DFT results

According to WC, tetragonal thallium indium ditelluride (at 3 GPa) has an atomic volume of 28.7 Å^3/atom. Measurements on TlInTe2 (I4/mcm) at ambient pressure find a volume of 32.38 Å³/atom (diffraction).
According to r2SCAN+rVV10, MnNi2Al (space group Fm-3m) has an atomic volume of 11.9 Å^3/atom.
At the spline MEAM (force field) level, silicon (space group C2/m) (+1% uniaxial strain along [100]) shows an atomic volume of 20.4 Å^3/atom. Measurements on unstrained Si (Fd-3m) find a volume of 20.02 Å³/atom (298 K, diffraction).
According to HISS+SOC, intermetallic SrNiSn3 (space group I4mm) has an atomic volume of 24.1 Å^3/atom. In experiments on SrNiSn3 (I4mm), the volume is 24.44 Å³/atom (diffraction).
At the PET-OMat-S (machine-learned potential) level, Nb4Co4Ga2BiSb (space group I-4) shows an atomic volume of 17.0 Å^3/atom.
According to MACE-MPA-0 (machine-learned potential), the magnesium zinc oxide Mg3ZnO4 (space group Imm2) has an atomic volume of 11.4 Å^3/atom.
According to PET-OMat-S (machine-learned potential), Ge2BiGaTe5 (space group Cm) has an atomic volume of 32.7 Å^3/atom.
At the SOGGA level, Zr4Co4ZnAg (space group C2/m) shows an atomic volume of 15.5 Å^3/atom.